Within DFT-HSE06, Ni2Nb3Ta [#38] (-2.4% (100) biaxial strain) is found to have a volume of 15.1 Å³/atom.
Ga3InBa [#119] (+2% (001) biaxial strain) was studied in DFT-PBEsol, where its volume equals 24.0 Å³/atom.
Within AM05, La3SnO [Pm-3m] is found to have a volume of 25.3 Å³/atom.
Within DFT-r2SCAN, BeCd4Se3Te2 [Imm2] (at 3 GPa) is found to have a volume of 27.2 Å³/atom.
MoHf3CN3 [#38] was studied in HISS+SOC, where its volume equals 11.3 Å³/atom.
Within GFN1-xTB (tight binding), rhombohedral dibismuth triselenide is found to have a volume of 25.7 Å³/atom. As measured, Bi2Se3 (R-3m) has a volume of 28.38 Å³/atom (diffraction).
In2Sc3Y2N7 [#160] was studied in r2SCAN+D3(BJ), where its volume equals 12.5 Å³/atom.
Within SCAN, InCuAgMg [#216] is found to have a volume of 16.8 Å³/atom.
Al5In [#123] was studied in LAK, where its volume equals 17.7 Å³/atom.
HfTaSe4 [C2/m] was studied in r2SCAN+D3(BJ), where its volume equals 23.5 Å³/atom.
Y2C3N6 [#12] (-2.4% (001) biaxial strain) was studied in PET-OMat-S (machine-learned potential), where its volume equals 12.5 Å³/atom.
Within rVV10, Mo6B3C [#38] is found to have a volume of 11.6 Å³/atom.
TiSe (titanium(II) selenide) [#194] (ε_[0001] = +1%, uniaxial) was studied in DFT-PBEsol, where its volume equals 16.6 Å³/atom. In the lab, unstrained TiSe (P63/mmc) shows a volume of 17.06 Å³/atom (diffraction).
InBi [F-43m] was studied in DFT (LDA), where its volume equals 36.4 Å³/atom. In the lab, InBi (P4/nmm) shows a volume of 29.88 Å³/atom (diffraction).
ZnHg4S5 [#119] was studied in r2SCAN+D3(BJ), where its volume equals 24.2 Å³/atom.
Within r2SCAN+SOC, MgSr2Sb2 [#36] (ε_[001] = -1.6%, uniaxial) is found to have a volume of 34.0 Å³/atom.
BeCdGe2As4 [I-4] was studied in DFT-PBEsol, where its volume equals 22.2 Å³/atom.
CuPt3 [#65] was studied in AM05, where its volume equals 14.1 Å³/atom.
Within OFR2, CrB-type YSi [Cmcm] is found to have a volume of 21.3 Å³/atom.
Within MACE-MPA-0 (machine-learned potential), AlGa3P2As2 [#156] (ε_[1-100] = +2.4%, uniaxial) is found to have a volume of 22.5 Å³/atom.
Cu3NaO2 [#164] was studied in DFT-HSE06, where its volume equals 16.5 Å³/atom.
Al4MgY [#216] was studied in N12, where its volume equals 19.1 Å³/atom.
Within PBEsol+SOC, Th2N2Se [#164] (ε_[1-100] = +1%, uniaxial) is found to have a volume of 19.7 Å³/atom.
Within DFT-r2SCAN, Al2W [#63] (at 6 GPa) is found to have a volume of 14.5 Å³/atom.
CdHgSe2 [#26] was studied in PET-OMat-S (machine-learned potential), where its volume equals 30.4 Å³/atom.
InSc2YN [#123] (ε_[110] = -0.75%, uniaxial) was studied in DFT-r2SCAN, where its volume equals 19.2 Å³/atom.
Within optPBE-vdW, Ga3AlAs2Sb2 [Pmm2] is found to have a volume of 27.2 Å³/atom.
PbHgSeTe [P3m1] was studied in PET-OMat-S (machine-learned potential), where its volume equals 38.9 Å³/atom.
Within PET-OMAD-S (machine-learned potential), CdRbClBr2 [#11] (-1.5% (001) biaxial strain) is found to have a volume of 31.3 Å³/atom.
SnPdZr [#216] (+1% (111) biaxial strain) was studied in DFT-r2SCAN, where its volume equals 21.7 Å³/atom. In the lab, unstrained SnPdZr (F-43m) shows a volume of 21.05 Å³/atom (diffraction).
Within DFT (LDA), PbCaSr2Te4 [#10] (ε_[001] = +1.5%, uniaxial) is found to have a volume of 33.5 Å³/atom.
Within MS-B86bl, NiMoZrHf [#99] is found to have a volume of 17.1 Å³/atom.